Simulation summary

orthorhombic Al2S4Sr (Cccm, no. 66) was studied in r²SCAN, where its bulk modulus K equals 40 GPa.
trigonal ordered Sn0.5Ge0.5O2 (P3121, no. 152) was studied in r²SCAN, where its bulk modulus K equals 25 GPa.
Within r²SCAN+U, orthorhombic F2O4V3 (Pmn21, no. 31) is found to have a bulk modulus K of 191 GPa.
Within r²SCAN, TiIn3 (I4/mmm) is found to have a bulk modulus K of 83 GPa.
Within r²SCAN, orthorhombic GaLa3OS5 (Pnma, no. 62) is found to have a bulk modulus K of 76 GPa.
cubic CdO4Sr3 (Pm-3m, no. 221) was studied in r²SCAN+rVV10, where its bulk modulus K equals 105 GPa.
Within r²SCAN, triclinic Ba8GaIn2 (P-1, no. 2) is found to have a bulk modulus K of 15 GPa.
Within r²SCAN+rVV10, cubic O2Po (Fm-3m, no. 225) is found to have a bulk modulus K of 189 GPa.
Within r²SCAN, TaVW (P4/nmm) is found to have a bulk modulus K of 231 GPa.
Within r²SCAN, pyrochlore Nd2O7Sn2 is found to have a bulk modulus K of 181 GPa. Experiment gives it a bulk modulus of 199.2 GPa (powder, ultrasonic resonance).
tetragonal CaRh3Zr2 (P4/mmm, no. 123) was studied in r²SCAN, where its bulk modulus K equals 114 GPa.
orthorhombic GeIn3Sr4 (Amm2, no. 38) was studied in r²SCAN, where its bulk modulus K equals 32 GPa.
monoclinic NiPdSi2 (P21/m, no. 11) was studied in r²SCAN, where its bulk modulus K equals 172 GPa.
Within r²SCAN, rhombohedral Cd15Sn2Sr2 (R-3m, no. 166) is found to have a bulk modulus K of 51 GPa.
Within r²SCAN, rhombohedral BiFeO3 (R3c) is found to have a bulk modulus K of 109 GPa. Experiment gives it a bulk modulus of 100 GPa (powder, synchrotron XRD in a diamond anvil cell at room temperature).
Within r²SCAN, delafossite AgAlO2 (R-3m, no. 166) is found to have a bulk modulus K of 175 GPa.
rhombohedral AlCuO4Si (R3c, no. 161) was studied in r²SCAN, where its bulk modulus K equals 63 GPa.
Within r²SCAN, tetragonal GdO4V2 (I41/amd, no. 141) is found to have a bulk modulus K of 178 GPa.
orthorhombic Ge4La3Rh4 (Immm, no. 71) was studied in GGA-PBEsol, where its bulk modulus K equals 123 GPa.
Tl4SnSe3 (I4/mcm) was studied in r²SCAN+rVV10, where its bulk modulus K equals 40 GPa.
orthorhombic MgNiO4Si (Pnma, no. 62) was studied in r²SCAN+U, where its bulk modulus K equals 149 GPa.
Within r²SCAN, orthorhombic NiSn2Sr (Cmcm, no. 63) is found to have a bulk modulus K of 64 GPa.
Within r²SCAN+rVV10, rocksalt CSn is found to have a bulk modulus K of 154 GPa.
cubic B12Sc was studied in r²SCAN, where its bulk modulus K equals 224 GPa.
La2Pt3P (Fmmm) was studied in r²SCAN, where its bulk modulus K equals 120 GPa.
Within r²SCAN, NaCd3O4 (Pm-3m) is found to have a bulk modulus K of 125 GPa.
Within r²SCAN, tetragonal GeHg2P4Pb (I-4, no. 82) is found to have a bulk modulus K of 64 GPa.
TbTiSi (P4/nmm) was studied in r²SCAN, where its bulk modulus K equals 93 GPa.
Within r²SCAN+U, monoclinic Ba4Cu2O7 (C2/m, no. 12) is found to have a bulk modulus K of 65 GPa.
Within r²SCAN, tetragonal Ag2GeMgSe4 (I-4, no. 82) is found to have a bulk modulus K of 51 GPa.
Within r²SCAN, trigonal ordered Mg0.5Zn0.5Te0.5Se0.5 (P3m1, no. 156) is found to have a bulk modulus K of 49 GPa.
orthorhombic Ba4P6Pd5Pt (Immm, no. 71) was studied in r²SCAN, where its bulk modulus K equals 92 GPa.